Computed values

Crystal, Symmetry, System, Functional, Result, measured
Na4AuBr3, Cmmm, -, HSE06 hybrid DFT, min. optical phonon freq. at Γ (imag. as negative) 39.71 1/cm, -
fluorite-type PtAl2, Fm-3m, +2.4% uniaxial strain along [111], DFT (PBEsol), mean atomic volume 17.2 Å3/atom, unstrained PtAl2 (Fm-3m): volume 17.20 Å³/atom (diffraction)